{"compound": "tetragonal Hf₄TaW₃Si₄", "space_group": "I4̄2m, no. 121", "method": "PBEsol", "cell volume per atom [Å3/atom]": 16.7}
{"compound": "trigonal Cs₂PtC₂", "space_group": "P3̄m1, no. 164", "method": "rSCAN", "cell volume per atom [Å3/atom]": 29.3, "experimental value": "volume 28.71 Å³/atom (diffraction)"}
{"compound": "trigonal ordered Ga₀.₇₅Al₀.₂₅P₀.₅Sb₀.₅", "space_group": "P3m1, no. 156", "system": "-2% uniaxial strain along [11-20]", "method": "optPBE-vdW", "cell volume per atom [Å3/atom]": 25.4}
{"compound": "TaRh2", "space_group": "Cmmm", "method": "OFR2", "cell volume per atom [Å3/atom]": 14.7}
{"compound": "Sc2HfIr2", "space_group": "P-3m1", "system": "+0.75% uniaxial strain along [11-20]", "method": "HSE06", "cell volume per atom [Å3/atom]": 19.7}
{"compound": "orthorhombic Sn₃PbSi₂", "space_group": "Imm2, no. 44", "method": "PBEsol", "cell volume per atom [Å3/atom]": 30.3}
{"compound": "tetragonal SrPdZnAl₂", "space_group": "I4mm, no. 107", "method": "r²SCAN-L", "cell volume per atom [Å3/atom]": 20.4}
{"compound": "monoclinic KH₂PO₃S", "space_group": "Cm, no. 8", "method": "MS0", "cell volume per atom [Å3/atom]": 14.6, "experimental value": "volume 14.40 Å³/atom (293 K, diffraction)"}